Computed values

compound & symmetry & system & measured & functional & remark & result \\
\hline
rock-salt CSi & - & - & CSi (3-layer polytype, F-43m): Debye temperature = 1110 K (calorimetric, T→0 limit from published cryogenic heat capacities); CSi (phase not stated): transverse speed of sound = 7.27 km/s (approximate) & DFT-r2SCAN & - & S-wave velocity of the polycrystalline material 7.773 km s⁻¹; Debye temperature derived from elastic moduli 1261 K \\
AlSb & P4/mmm & - & AlSb (F-43m): volume = 28.86 Å³/atom (diffraction) & LAK & - & mean atomic volume 25.1 Å^3/atom \\
O4ScTa & Pc & - & - & SevenNet-0 (machine-learned potential) & - & formation energy -3.19 eV atom⁻¹ \\
CdO6Si2Zn & R3 & +4.5% biaxial strain parallel to (0001), zero out-of-plane strain & - & PET-OMat-S (machine-learned potential) & - & E_strained − E_unstrained 57.72 meV/atom; mean biaxial stress (tension positive) 17.40 GPa \\
BaO6SrTi2 & Pm & biaxial ε∥ = +0.8%, (100) plane & - & rVV10 & - & direction-averaged hole mass mh (harmonic mean) 1.191 m_0 \\
HfO6Pb2Ti & Amm2 & - & - & DFT-PBE & - & mean atomic volume 13.9 Å^3/atom \\
10H-SZn & - & biaxial ε∥ = +1%, (0001) plane & unstrained SZn (phase not stated): hole mass = 0.59 m_e & DFT-PBEsol & - & direction-averaged hole mass mh (harmonic mean) 0.359 m_0 \\
2H-GaSb & - & - & GaSb (F-43m): longitudinal speed of sound = 4.3 km/s, transverse speed of sound = 2.52 km/s; GaSb (sphalerite, F-43m): Poisson's ratio = 0.3, Knoop hardness = 4.48 GPa (varies by 0.27 GPa with indenter orientation) & DFT-r2SCAN & - & C33 123.3 GPa; C44 27.79 GPa; νH 0.245; empirical-model Hv 4.994 GPa; longitudinal sound speed in the polycrystalline material 4.213 km s⁻¹; S-wave velocity of the polycrystalline material 2.448 km s⁻¹ \\
HfSi2 & Fddd & - & - & LAK & - & DOS near EF (about ±0.2 eV) 0.276 states/eV per atom \\
Al3CuNiRu & Cmcm & - & - & DFT (LDA) & doubtful: it includes the strain energy of another functional's geometry & formation energy -0.34 eV atom⁻¹ \\
S2Zr & Pca2_1 & +1.5% strain along the [100] axis, no transverse cell relaxation & - & DFT-r2SCAN & - & direction-averaged hole mass mh (harmonic mean) 0.408 m_0; E_strained − E_unstrained 2.675 meV/atom; σ (uniaxial, tension positive) 2.793 GPa \\
MgNi4Pb & P-6m2 & P = 10 GPa & - & DFT-PBEsol & - & cell parameter a 4.170 Å; c 5.039 Å; density 10.20 g/cm3; nearest-neighbor distance averaged over all atoms 2.415 Å; mean Pb-site bond distance (CN = 11) 2.608 Å \\
B2 RhAl & Pm-3m & at 7.5 GPa & RhAl (CsCl type, Pm-3m) at ambient pressure: a = 2.986 Å; RhAl (Pm-3m) at ambient pressure: density = 8.1 g/cm³ (X-ray) & DFT-PBEsol & - & cell parameter a 2.940 Å; density 8.488 g/cm3; nearest-neighbor distance averaged over all atoms 2.546 Å; shortest Rh–X distance (X in the first shell) 2.546 Å; maximum first-shell Rh–neighbour separation r_max 2.546 Å; change in cell volume -3.216 % \\
CIn2Pt10S & Pmmm & P = 3 GPa & - & DFT-PBE & - & cell parameter a 4.107 Å; b-axis lattice constant 7.019 Å; c 7.542 Å; density 16.99 g/cm3; nearest-neighbor distance averaged over all atoms 2.487 Å; shortest In–X distance (X in the first shell) 2.770 Å \\
Pd2S2SeTe & P2_1 & P = 6 GPa & - & rVV10 & - & mean atomic volume 19.6 Å^3/atom \\
AlZr & P4/mmm & - & - & PET-MAD-S 1.6 (machine-learned potential) & - & polycrystalline shear modulus in the Voigt-Reuss-Hill approximation 54.18 GPa; E_VRH 138.6 GPa; C11 170.0 GPa; C12 80.88 GPa; C13 66.33 GPa; C33 173.1 GPa \\